Simulation summary

MgTe2 in R-3m, rhombohedral | DFT-LDA | volume per atom: 32 Å3/atom; vs experimental value: MgTe2 (Pa-3): volume 28.89 Å³/atom (diffraction)
Zr3Ir in Pm-3n, cubic | r²SCAN | volume per atom: 20 Å3/atom; vs experimental value: Zr3Ir (I-42m): volume 20.59 Å³/atom (diffraction)
Ta4Nb7 in P-1, triclinic, biaxial ε∥ = -1.5%, (001) plane | GGA-PBEsol | volume per atom: 17 Å3/atom
K4Ta3NbO12 in Im-3m, cubic, biaxial ε∥ = +2%, (111) plane | HSE | volume per atom: 13 Å3/atom
Sr4Ga6O12S in I-43m, cubic | AM05 | volume per atom: 19 Å3/atom
CoPSiO in Pmc21 | PET-OMat-S (machine-learned potential) | volume per atom: 15 Å3/atom
CuNi5Sb2 in I4/mmm, tetragonal | r²SCAN | volume per atom: 13 Å3/atom
hcp In | PET-OMAD-S (machine-learned potential) | volume per atom: 26 Å3/atom; vs experimental value: In (I4/mmm): volume 26.02 Å³/atom (diffraction)
Sc10Sb3As5Te2 in Amm2, orthorhombic | GGA-PBEsol | volume per atom: 22 Å3/atom
Au2Zn2F7 in C2/m, monoclinic | GGA-PBEsol | volume per atom: 18 Å3/atom
K5CuSb2 in R-3m | HSE | volume per atom: 36 Å3/atom
Mn2CoSn in F-43m, cubic, P = 20 GPa | GGA-PBEsol | volume per atom: 12 Å3/atom
Cs2HfF4Br2 in C2/m, monoclinic, biaxial ε∥ = +3%, (001) plane | r²SCAN | volume per atom: 29 Å3/atom
As2S3 in P-1, triclinic, +0.5% axial strain in the [010] direction | PET-MAD-S 1.6+D3(BJ) (machine-learned potential) | volume per atom: 25 Å3/atom; vs experimental value: unstrained As2S3 (P-1): volume 24.42 Å³/atom (diffraction)
ordered TaW4.5Mo0.5 in P-3m1, trigonal, biaxial ε∥ = -0.8%, (11-20) plane | PET-OMAD-S (machine-learned potential) | volume per atom: 16 Å3/atom
Hf5TaSiC3 in P3m1 | MACE-MPA-0 (machine-learned potential) | volume per atom: 16 Å3/atom